Simulation summary

Calculations on Mg$_{2}$WRh$_{3}$ [P4/mmm] with WC (remark: doubtful: it includes the strain energy of another functional's geometry) yield an E$_{form}$ of -0.34 eV/atom.
Calculations on Pd$_{3}$Ag [Pmm2] with PET-OMAD-S (machine-learned potential) yield an E$_{form}$ of 0.01 eV/atom.
With PBEsol, we obtain for KAgZnSeS [P$\bar{1}$] (remark: doubtful: it relaxed to a cell whose proportions differ from the given one's by over 8%) a CBM effective mass of 0.29 m_0.
Experimentally, YP (Fm-3m) has a = 5.661 Å (X-ray diffraction) and a density of 4.32 g/cm³ (X-ray). With r2SCAN, we obtain for rock salt yttrium phosphide a unit-cell parameter a of 5.681 Å, a density ρ of 4.344 g cm⁻³, an average nearest-neighbor distance of 2.840 Å and a mean interatomic distance between yttrium and its 6 nearest neighbouring atoms of 2.840 Å.
With PBEsol, we obtain for Sc3HfZr2Ru6 [Immm] a bulk modulus of 185 GPa.
With LAK, we obtain for V$_{3}$SnN [Pm$\bar{3}$m] a volume of 13.3 Å³/atom.
Calculations on orthorhombic potassium cyanide [Pmmn] with r2SCAN yield a volume of 22.6 Å³/atom.
Calculations on Mo$_{2}$GaC MAX phase [P6$_{3}$/mmc] (uniaxial strain ε = +2% along [1$\bar{1}$00]) with AM05 yield a volume of 13.1 Å³/atom.
With PET-MAD-S 1.6 (machine-learned potential), we obtain for MgCdSeS [P1] an E$_{form}$ of -1.13 eV/atom.
Calculations on Mg$_{2}$Hg$_{2}$Se$_{3}$Te [R3m] ((11$\bar{2}$0) biaxial strain, ε = +2%) with vdW-DF3-opt2 (remark: without LO-TO splitting) yield a highest Γ-point phonon frequency of 291 1/cm.
Calculations on Nb$_{3}$C$_{2}$P [P6$_{3}$/mmc] with N12 yield a D(E) averaged from about 0.4 eV below to about 0.4 eV above E$_{F}$ of 0.430 states/eV per atom.
Calculations on Zr$_{4}$AlGa [I422] with TM yield a D(E) averaged from about 0.2 eV below to about 0.2 eV above E$_{F}$ of 1.079 states/eV per atom.
With PET-OMAD-S+D3(BJ) (machine-learned potential), we obtain for LaCl2I [R-3m] a bulk modulus of 46 GPa.
Calculations on CaZnGa4O8 [F-43m] with WC yield a mixing enthalpy with respect to Fd$\bar{3}$m ZnGa$_{2}$O$_{4}$ and Fd$\bar{3}$m CaGa$_{2}$O$_{4}$ of 13.84 meV per atom.
With PBEsol, we obtain for InGeSb [P6$_{3}$mc] a volume of 25.7 Å³/atom.
Measurements on BiSBr (Pnma) find a smallest direct gap of 2.03 eV (film, photothermal deflection spectroscopy). With Hartree-Fock, we obtain for BiSBr (bismuth sulfobromide) [P3m1] a calculated lowest direct bandgap of 7.576 eV.
With r2SCAN+D3(BJ), we obtain for cinnabar-type mercury(II) oxide (remark: doubtful: two programs disagree under rev-vdW-DF2) a lattice thermal conductivity (κ$_{xx}$ + κ$_{yy}$ + κ$_{zz}$)/3 at 300 K of 1.751 W/mK, a lattice thermal conductivity parallel to c (300 K) of 2.199 W/mK and a directionally averaged lattice thermal conductivity at 300 K without isotope scattering of 1.757 W/mK.
With r2SCAN, we obtain for BaSr$_{2}$CdTe$_{4}$ [Cmmm] a lowest optical-branch frequency at the BZ center (negative for an imaginary mode) of 31.60 1/cm, a relative permittivity ε$_{r}$ (electronic contribution, averaged over directions) of 6.663 and a n$_{∞}$ (orientational average) of 2.581.
Calculations on V$_{2}$Al [I4/mmm] with PBEsol (remark: without LO-TO splitting) yield a highest Γ-point phonon frequency of 354 1/cm.
With r2SCAN+D3(BJ), we obtain for VF5 [Cc] (at 2 GPa) (remark: doubtful: two programs disagree under rVV10) a unit-cell parameter a of 7.192 Å, a lattice constant b of 5.834 Å, a shortest F–neighbor distance in the first coordination shell of 1.698 Å and a ΔV/V of -10.22 %.
Calculations on Lu2PdAg [P4/mmm] (on the lattice of Sc2PdAg) with PBEsol (remark: without LO-TO splitting) yield a highest Γ-point phonon frequency of 151 1/cm.
Calculations on Cs$_{4}$TlCl$_{5}$ [I4] with optB88-vdW (remark: doubtful: it includes the strain energy of another functional's geometry) yield an E$_{form}$ of -2.01 eV/atom.
With PET-OMat-S (machine-learned potential), we obtain for Mg3VO4 [P2/c] (-3.6% biaxial strain in the (100) plane) (remark: without LO-TO splitting) a highest Γ-point phonon frequency of 597 1/cm.
Calculations on Co$_{6}$Zn$_{3}$Si$_{2}$Ge [Cmmm] ((001) biaxial strain, ε = -1%) with r2SCAN yield a unit-cell parameter a of 3.873 Å, a lattice constant b of 11.64 Å, a lattice constant c of 5.859 Å, a density ρ of 8.532 g cm⁻³, an average nearest-neighbor distance of 2.371 Å and a shortest Co–neighbor distance in the first coordination shell of 2.314 Å.
With PBEsol+U, we obtain for chalcopyrite ZnSnAs2 [I-42d] (-0.8% uniaxial strain along [001]) an E(ε) − E(0) of 0.296 meV per atom and a σ$_{uniaxial}$ (tensile > 0) of -0.475 GPa.
Calculations on MgHgS$_{2}$ [Cm] with MACE-MPA-0 (machine-learned potential) yield an E$_{form}$ of -0.77 eV/atom.
Calculations on Mo$_{4}$ZnGaC$_{2}$ [P$\bar{6}$m2] with PET-MAD-S 1.6 (machine-learned potential) (remark: without LO-TO splitting) yield a highest Γ-point phonon frequency of 585 1/cm.
With HSE06+D3(BJ), we obtain for Ta$_{2}$Sn$_{2}$S$_{7}$Se [P3m1] (uniaxial strain ε = -1.5% along [11$\bar{2}$0]) a volume of 20.0 Å³/atom.
As measured, MgO (Fm-3m) has a refractive index of 1.73 (at 589 nm). With HSE06+BSE, we obtain for MgO (magnesium oxide) [P3m1] a refractive index n at 589 nm with electron-hole interaction of 1.802.
Calculations on Ba$_{2}$TiCuN [P4/mmm] with PBEsol yield a lowest optical-branch frequency at the BZ center (negative for an imaginary mode) of -183.0 1/cm.
With r2SCAN, we obtain for RuGe$_{2}$ [C2/m] (uniaxial strain ε = -1% along [100]) a lowest optical-branch frequency at the BZ center (negative for an imaginary mode) of 123.5 1/cm.
Calculations on TaAgAl [I4mm] (in the unit cell of TaPtAl) with HSE03 yield a calculated energy gap of 0.00 eV.